Task: estimate the r²SCAN+rVV10 result for FeOF in Amm2, #38.
Answer: calculated smallest valence-to-conduction band separation at the same k-point 2.32 eV

Q: What does the RPA on formation and cohesion (on PBEsol's orbitals) give for TiTc in Pm-3m (remark: from hcp Ti)?
A: The RPA formation energy is -0.46 eV atom⁻¹.

Task: estimate the PBE result for DyPtCuGe2 (dysprosium platinum copper germanide) in I-4m2, #119.
Answer: mean atomic volume 17.9 Å³ per atom

Task: estimate the r²SCAN+rVV10 result for PbMn2O3(CO3) in P-1.
Answer: mass per unit volume 6.26 g/cm3, energy above the convex hull of competing phases 67 meV atom⁻¹ and E_coh per atom 5.24 eV atom⁻¹

Task: estimate the r²SCAN result for CoFeF6 (cobalt iron fluoride) in P21/c, #14.
Answer: calculated band gap 1.10 eV

Task: estimate the r²SCAN result for CsBePO4 in Pnma.
Answer: mass per unit volume 3.96 g/cm3, energy above the convex hull of competing phases -85 meV atom⁻¹ and E_coh per atom 5.44 eV atom⁻¹

Q: What does optB86b-vdW give for TlYF6 (thallium yttrium fluoride) in Amm2, #38?
A: The mass per unit volume is 6.99 g/cm3.

Q: What does r²SCAN give for CrFe2AlGe2 (chromium iron aluminum germanide) in Cmmm, #65?
A: The maximum local magnetic moment is 2.24 Bohr magnetons, the μ_0M_s is 0.77 T, the magnitude of the spin polarisation of the Fermi-level density of states is 38 % and the energy of the lowest non-ferromagnetic order relative to the ferromagnetic state is 9 meV per magnetic atom.

Q: What does r²SCAN give for Mn4PbSb3 in P-6m2?
A: The maximum local magnetic moment is 3.92 Bohr magnetons, the μ_0M_s is 0.97 T, the magnitude of the spin polarisation of the Fermi-level density of states is 12 % and the energy of the lowest non-ferromagnetic order relative to the ferromagnetic state is 10 meV per magnetic atom.

Task: estimate the r²SCAN+U result for Li3MnFe2F12 in I41md.
Answer: mean atomic volume 10.8 Å³ per atom

Task: estimate the r²SCAN+rVV10 result for CrVO4-type VPO4 in Cmcm, #63.
Answer: maximum local magnetic moment 1.50 Bohr magnetons, μ_0M_s 0.00 T and energy of the lowest non-ferromagnetic order relative to the ferromagnetic state -36 meV per magnetic atom
Experiment gives VPO4 (Cmcm) an ordered moment of 0.8 μB (for V, 2 K, neutron powder diffraction).

Q: What does HSE06 give for LiBiS2 in I41/amd?
A: The calculated smallest valence-to-conduction band separation at the same k-point is 1.20 eV, the mass per unit volume is 5.42 g/cm3 and the energy above the convex hull of competing phases is 12 meV atom⁻¹.

Q: What does r²SCAN give for Ti2Fe2NiSi (titanium iron nickel silicide) in Ama2, #40?
A: The ΔEf is -0.47 eV atom⁻¹.

Q: What does r²SCAN+rVV10 give for KSiClO3 in R3m, #160?
A: The mean atomic volume is 19.8 Å³ per atom.

Task: estimate the r²SCAN result for Cs2NaTmO3 (cesium sodium thulium oxide) in C2/m, #12.
Answer: ΔEf -2.17 eV atom⁻¹

Task: estimate the PBE result for Ca2YH7 in Immm.
Answer: ΔEf -0.55 eV atom⁻¹

Q: What does r²SCAN give for PuOF in P4/nmm, #129?
A: The net spin moment is 0.00 μ_B/atom.

Q: What does r²SCAN give for TlBa3InO5Cl2 in I4mm?
A: The ΔEf is -2.29 eV atom⁻¹.

Q: What does r²SCAN+rVV10 give for CsTlHgSe2 (cesium thallium mercury selenide) in Pmc21, #26?
A: The mass per unit volume is 7.00 g/cm3, the energy above the convex hull of competing phases is 59 meV atom⁻¹ and the E_coh per atom is 2.52 eV atom⁻¹.

Q: What does r²SCAN give for scheelite LiLuF4?
A: The mass per unit volume is 6.24 g/cm3, the energy above the convex hull of competing phases is -23 meV atom⁻¹ and the E_coh per atom is 5.58 eV atom⁻¹.
Measurements on LiLuF4 (I41/a) find a density of 6.186 g/cm³ (scheelite, 300 K).

Q: What does r²SCAN give for delafossite AgTaN2?
A: The calculated smallest valence-to-conduction band separation at the same k-point is 1.51 eV.

Task: estimate the PBEsol+DMFT at 600 K, paramagnetic result for Fe(OH)Cl2·H2O in P1, #1 (double counting: following, kelvin: 600).
Answer: DMFT gap in the paramagnetic phase 4.1 eV, maximum persistent local magnetic moment along one axis in the paramagnetic state (DMFT) 4.7 Bohr magnetons and largest DMFT instantaneous on-site magnetic moment (z component) 4.75 Bohr magnetons

Q: What does r²SCAN+rVV10 give for AlRhTe (aluminum rhodium telluride) in P-3m1, #164 (no spin)?
A: The mass per unit volume is 6.48 g/cm3, the E_coh per atom is 4.34 eV atom⁻¹ and the DOS at the Fermi level is 0.883 per eV per atom.

Task: estimate the HSE06 result for TlUO3 (thallium uranium oxide) in Pm-3m, #221.
Answer: mean atomic volume 16.1 Å³ per atom